At the WC level, TiSiC2 (#160) (at 4.5 GPa) shows a mean atomic volume of 11.5 Å³/atom.

According to PBEsol, BaCdGaGe2 (I-4m2) has a formation energy per atom of -0.37 eV atom⁻¹.

According to MACE-MPA-0 (machine-learned potential), Al2Cd4PNO4 (#8) has a formation energy per atom of -1.24 eV atom⁻¹.

According to EV93, Li3HF2 (#71) has an average electron effective mass of 0.89 m_0.

At the PET-OMat-S (machine-learned potential) level, Al2PAs (#166) (+0.8% biaxial strain in the (0001) plane) shows a mean atomic volume of 17.6 Å³/atom.

At the MS-PBEl level, AgW3 (#71) shows a N(E) within ~0.2 eV of EF of 0.628 states/eV per atom and an average Fermi velocity of 4.163 10⁵ m/s.

At the LDA level, HfTiSb (#107) shows a N(E) within ~0.2 eV of EF of 1.028 states/eV per atom and an average Fermi velocity of 2.371 10⁵ m/s.

At the PBEsol level, CoMoSi (#189) (remark: doubtful) shows an electron-phonon resistivity at 300 K of 122.9 μΩ·cm.

At the r2SCAN level, zinc telluride (#181) shows a ΔE relative to the ZB phase of 163.0 meV per atom.

At the r2SCAN level, MgBaAsBr (#129) (+2% biaxial strain in the (110) plane) shows a softest optical mode frequency at q = 0 (negative if unstable) of 32.02 cm^-1, an average ε∞ of 6.180 and a directionally averaged long-wavelength refractive index of 2.486.

At the HSE06 level, Ga3GeCN3 (Pm) (at 4.5 GPa) shows a computed band gap of 3.40 eV.

According to HSE06, AlCdAuS3 (#8) has a computed direct band gap of 1.468 eV.

At the optPBE-vdW level, Mg2ZrS4 (C2/m) shows a formation energy per atom of -1.60 eV atom⁻¹.

At the PBEsol level, Mn3Si (Pm-3m) shows a softest optical mode frequency at q = 0 (negative if unstable) of 232.4 cm^-1.

According to EAM (force field), Pd3Pt2 (#139) has a softest optical mode frequency at q = 0 (negative if unstable) of 65.82 cm^-1.

At the rVV10 level, TiScP (#129) (remark: doubtful: it includes the strain energy of another functional's geometry) shows a formation energy per atom of -1.09 eV atom⁻¹.

At the HSE12s level, InNi2Ta (#225) shows a mean atomic volume of 14.2 Å³/atom.

According to PBEsol+D3, BiSeO (I4/mmm) (+2% uniaxial strain along [001], other dimensions held) has a computed band gap of 0.44 eV.

At the PET-MAD-S 1.6 (machine-learned potential) level, silver tetrathiophosphate (#215) (+1.5% biaxial strain in the (111) plane) shows a mean atomic volume of 22.2 Å³/atom. Experimentally, unstrained Ag3PS4 (Pmn21) has a volume of 21.32 Å³/atom (diffraction).

At the SCAN level, AlCuMg (#107) shows a computed band gap of 0.00 eV.

At the mBEEF level, CaCoAlSi2 (I-4m2) shows a formation energy per atom of -0.39 eV atom⁻¹.

At the LDA (VWN) level, HgMgS2 (#115) shows an average electron effective mass of 0.13 m_0.

At the PET-OMAD-S+D3(BJ) (machine-learned potential) level, baddeleyite-type TaNO (+1.6% biaxial strain in the (010) plane) shows a mean atomic volume of 10.6 Å³/atom. In the lab, unstrained TaNO (P21/c) shows a volume of 10.66 Å³/atom (diffraction).

At the BEEF-vdW level, TiAg2 (P6/mmm) (remark: without LO-TO splitting) shows a highest phonon wavenumber at q = 0 (without LO–TO splitting) of 177 cm^-1.

According to HSE06, Ti2V2Ir (I4/mmm) has a computed band gap of 0.00 eV.

According to r2SCAN+rVV10, Ba2ScO3Cl (P4/nmm) has a mean atomic volume of 18.5 Å³/atom.

According to HSE06, Y3PdCd2 (P4/mmm) has a N(E) within ~0.2 eV of EF of 0.485 states/eV per atom, a G_VRH of 31.30 GPa, an E_VRH of 81.12 GPa, a c11 of 112.5 GPa, a c12 of 38.48 GPa and a c13 of 52.66 GPa.

At the r2SCAN level, LaScCu2O4 (P-3m1) shows a static k value of 22.7.

According to r2SCAN, Ti2ZrO (#65) has a mean atomic volume of 14.8 Å³/atom.

At the rVV10 level, silver tetrachloroaurate (#15) (+2% biaxial strain in the (001) plane, other dimensions held) (remark: without LO-TO splitting) shows a highest phonon wavenumber at q = 0 (without LO–TO splitting) of 318 cm^-1.

At the GAM level, Ta3AsP2 (#43) shows a G_VRH of 125.7 GPa, an E_VRH of 314.1 GPa, a max. Γ phonon freq. (computed cell) of 434.5 cm^-1, a ν_VRH of 0.249, a longitudinal sound speed in the polycrystalline material of 5.547 km s⁻¹ and a vt (polycrystal) of 3.206 km s⁻¹.

At the PBEsol level, In3CuP2S2 (#115) shows a softest optical mode frequency at q = 0 (negative if unstable) of 52.39 cm^-1.